At the DFT (r2SCAN) level, orthorhombic MoI2 (Cmce, orthorhombic) shows a lattice constant a of 16.651 Å, a lattice constant b of 12.806 Å and a lattice constant c of 12.823 Å. In experiments on it, a = 15.803, b = 12.562, c = 12.562 Å (diffraction, on the paper's own axes). According to HSE06, corrected for spin-orbit coupling, wolframite InTaO4 (P2/c) has an energy of formation of -2.4 eV per atom. According to B3LYP, rhombohedral Tl3AsSe3 (R3m, rhombohedral) (at the r2SCAN+rVV10 geometry) (remark: it relaxed far from the starting structure) has a calculated least direct gap of 1.54 eV. Experimentally, it has a band gap of 1.3 eV. At the PBEsol, harmonic, on the crystal relaxed again in that level, AlB2-type MgB2 (P6/mmm) (remark: without LO-TO splitting) shows a top optical phonon of 692 cm⁻¹. According to B3LYP, C15 HoPt2 has a lattice constant a of 7.717 Å. As measured, it has a = 7.586 Å (diffraction). At the DD-r²SCANH level, orthorhombic HoCoO3 (geometry optimized at the r²SCAN+U level) (remark: 4f levels left out) shows a calculated band gap of 2.8 eV. At the B3LYP level, ErFeO3 (Pnma) (remark: in its own antiferromagnetic order; 4f moments left out) shows a net moment of 0.0 μB per atom. At the HSE06 with spin-orbit coupling level, rhombohedral Na2Ta4O11 (R-3c, rhombohedral) (structure from r2SCAN relaxation) shows a calculated band gap of 4.9 eV. As measured, it has a band gap of 4.3 eV (powder).